Computed values

With HISS+SOC, we obtain for HfO2 in Pmn2_1 a calculated band-gap energy of 6.29 eV. Experimentally, HfO2 (phase not stated) has a band gap of 5.68 eV (approximate value).
With rVV10, we obtain for Pt2SSe3 in Cm (at 6 GPa) a lowest zone-centre optic mode frequency (negative when imaginary) of 91.09 1/cm.
Calculations on ordered InP0.2As0.8 in I-4 with r²SCAN yield a calculated minimum direct energy gap of 0.268 eV.
With evGW0@PBEsol, we obtain for Co4AsP3SeS3 in R3 a calculated band-gap energy of 1.68 eV.
Calculations on MgZn2O3 in P3m1 (+3% biaxial strain in the (0001) plane, other dimensions held) with LDA (VWN) yield a calculated band-gap energy of 1.14 eV. Experimentally, MgZn2O3 (alloy, P63mc) has a band gap of 3.99 eV (film, optical transmission).
Calculations on InAl3N3Sb in Pm with r²SCAN yield a formation energy from the elements of -0.62 eV atom⁻¹.
With r²SCAN, we obtain for TaNbCo3Ni in R3m an atomic volume of 12.4 Å3/atom.
Calculations on Ti7In in Fm-3m with r²SCAN yield an atomic volume of 17.7 Å3/atom.
With LDA, we obtain for CsRbGeCl4 in I4mm a hole eff. mass (directional harmonic avg.) of 0.147 m0, a GH of 10.89 GPa, a Young's modulus (Voigt–Reuss–Hill average) of 28.73 GPa, an elastic tensor component C11 of 58.11 GPa, an elastic tensor component C12 of 8.28 GPa and an elastic tensor component C13 of 13.04 GPa.
With MS0, we obtain for IrAu2 in I4/mmm a net spin moment of 0.06 μ_B/atom.
Calculations on H4SnP2F2 in C2/m with r2SCAN+D3(BJ) (remark: without LO-TO splitting) yield an ω_max(Γ) of 2489 1/cm.
Calculations on Pt4Pb in I4/m with LDA yield an atomic volume of 16.3 Å3/atom.
With PBEsol, we obtain for Ti2CO in P-3m1 a compression modulus of 235 GPa.
With HSE06+D3, we obtain for C2INO in P-1 (at 2 GPa) a calculated band-gap energy of 2.77 eV.
With r²SCAN, we obtain for Sr2Ru4Si3Ge in Amm2 (at 10 GPa) a D(E) averaged from about 0.2 eV below to about 0.2 eV above EF of 0.332 states/eV per atom.
With PBEsol, we obtain for ordered MgSe0.5Te0.5 in P3m1 (+2.25% shear strain between [0001] and [1-100]) an E(ε) − E(0) of 0.524 meV/atom and a shear stress component of 0.251 GPa.
Calculations on Sc3TiIn4 in I4/mmm with PBEsol+DMFT yield a largest lasting magnetic moment of any d shell in the paramagnetic regime of 1.183 μB and a largest instantaneous d-electron local moment of 1.909 μB.
With PBEsol, we obtain for P-Ti3AlC (+2.4% biaxial strain in the (001) plane, other dimensions held) a lowest zone-centre optic mode frequency (negative when imaginary) of 210.7 1/cm.
Calculations on Cd3HgS2Te2 in R3m with r²SCAN yield an atomic volume of 30.2 Å3/atom.
With HSE06+D3(BJ), we obtain for skippenite (Bi2Se2Te) in R-3m (-1.5% biaxial strain in the (0001) plane) a lowest zone-centre optic mode frequency (negative when imaginary) of 46.79 1/cm.
With PBEsol, we obtain for La2Rh in P-3m1 a lowest zone-centre optic mode frequency (negative when imaginary) of 69.01 1/cm, a phonon-induced electrical resistivity parallel to the basal plane at 300 K of 51.68 μΩ cm, a phonon contribution to the c-axis resistivity at 300 K of 65.48 μΩ cm, an electron-phonon interaction constant lambda of 0.762 and an electron mean free path at 300 K of 2.809 nm.
With HSE06, we obtain for ordered Ga0.25Al0.75N in R3m a calculated minimum direct energy gap of 4.455 eV. Experiment gives Ga0.25Al0.75N (alloy, wurtzite, P63mc) a band gap of 5.25 eV (film, 300 K, deep-UV photoluminescence).
With LDA, we obtain for SrCuFeB2 in I-4m2 a net spin moment of 0.00 μ_B/atom.
With LDA, we obtain for In5AlAs3Sb3 in P3m1 an atomic volume of 29.7 Å3/atom.